According to PBE, Al₂CoRh (space group P4/mmm) has a mean atomic volume of 12.6 A^3/atom. According to r2SCAN, Br₃CsCu (space group C222₁) has a mean atomic volume of 31.4 A^3/atom. When it is measured, the volume is 30.98 Å³/atom (diffraction). At the PET-MAD-S 1.6 (machine-learned potential) level, W3MoGeSi7 (space group Pmm2) shows a mean atomic volume of 13.5 A^3/atom. According to SevenNet-0 (machine-learned potential), GeSi₂Sn (space group P3m1) (biaxially strained by +1% in the (0001) plane) has a mean atomic volume of 24.8 A^3/atom. At the MACE-MPA-0 (machine-learned potential) level, AlGa₅N₄P₂ (space group Cm) (biaxially strained by -2% in the (001) plane) shows a mean atomic volume of 13.9 A^3/atom. At the PET-OMat-S (machine-learned potential) level, CdTe₂Zn (space group P3m1) shows a mean atomic volume of 32.9 A^3/atom. At the SevenNet-l3i5 (machine-learned potential) level, F₂OSr₂ (space group Cmmm) shows a mean atomic volume of 17.7 A^3/atom. According to PBEsol, Mg₂O₃Zn (space group P6̄m2) (under uniaxial strain of +2.4% in the [11̄00] direction) has a mean atomic volume of 11.3 A^3/atom.